Simulation summary

## GaBi (Fm$\bar{3}$m)
TASK results
calculated bandgap energy: 0.00 eV

## HfZrMoTe6 (P3m1)
rVV10 results
calculated bandgap energy: 0.00 eV

## CuBTeSe (Cc)
r2SCAN results
calculated bandgap energy: 1.41 eV

## Ti3Co (Immm), +3% shear strain between [100] and [001]
PBEsol results
calculated bandgap energy: 0.00 eV
experiment: unstrained Ti3Co (phase not stated): band gap = 0 eV (a metal, no gap)

## Ta$_{2}$WSiC$_{4}$ (P3m1)
HSE06 results
calculated bandgap energy: 0.00 eV

## GaAl$_{2}$P$_{2}$Sb (Imm2), constrained to the GaAl$_{2}$P$_{2}$As lattice
evGW0@r²SCAN results
calculated bandgap energy: 1.62 eV

## Zr$_{3}$MoRu$_{2}$ (P4/mmm)
PBEsol+SOC results
calculated bandgap energy: 0.00 eV

## MgPt$_{5}$ (Cmmm), uniaxial [100] strain of +1.5%, laterally clamped
LDA results
calculated bandgap energy: 0.00 eV

## Ba$_{2}$WO$_{5}$ (Pnma), uniaxial [100] strain of +3.6%, laterally clamped
PBEsol results
calculated bandgap energy: 2.92 eV
experiment: unstrained Ba2WO5 (Pnma): band gap = 3.9 eV (powder, UV-vis diffuse reflectance)

## BaSnO$_{2}$ (Pmmn), constrained to the SrSnO$_{2}$ lattice
WC results
calculated bandgap energy: 1.20 eV

## CaZn3O4 (P-43m)
HSE06 results
calculated bandgap energy: 3.12 eV

## HfS$_{2}$ (Pca2$_{1}$)
PBEsol0 results
calculated bandgap energy: 2.54 eV
experiment: HfS2 (1T layered, P-3m1): band gap = 2.0 eV

## Cs$_{2}$YSbTe$_{4}$ (P2/m)
rSCAN results
calculated bandgap energy: 1.42 eV

## wurtzite InP (P6$_{3}$mc), (11$\bar{2}$0)-plane biaxial strain: -1.6%
GLLB-SC results
calculated bandgap energy: 1.55 eV
experiment: InP (P63mc): band gap = 1.42 eV (nanostructure, 300 K, photoluminescence)

## Mg$_{2}$LaCu (F$\bar{4}$3m)
HSE06 results
calculated bandgap energy: 0.00 eV

## Ag$_{4}$CuAu$_{3}$Bi$_{4}$ (I$\bar{4}$2m), constrained to the Ag$_{4}$CuAu$_{3}$Sb$_{4}$ lattice
HISS results
calculated bandgap energy: 0.00 eV

## TiSn$_{3}$Se$_{8}$ (P2/m), uniaxial [100] strain of +3.6%, laterally clamped
LDA results
calculated bandgap energy: 0.00 eV

## YCuAg (Cmcm)
HSE06 results
calculated bandgap energy: 0.00 eV

## ordered BaCdZn$_{0.5}$Hg$_{0.5}$Cu$_{2}$ (C222)
PBEsol results
calculated bandgap energy: 0.00 eV

## wurtzite CdSe (P63mc), -1.5% uniaxial strain along [11-20]
HSE06 results
calculated bandgap energy: 1.52 eV
experiment: unstrained CdSe (P63mc): band gap = 1.8 eV (295 K)

## NbMo$_{2}$Pt (P4$_{2}$/mmc)
r2SCAN results
calculated bandgap energy: 0.00 eV

## Ta$_{4}$Au (I4/m)
vdW-DF3-opt2 results
calculated bandgap energy: 0.00 eV

## LaHf2Ga2 (I4/mmm)
WC results
calculated bandgap energy: 0.00 eV

## Cu$_{2}$ZnSnS$_{4}$ (I$\bar{4}$2m), +1.5% strain applied along the [100] axis
HSE06 results
calculated bandgap energy: 1.22 eV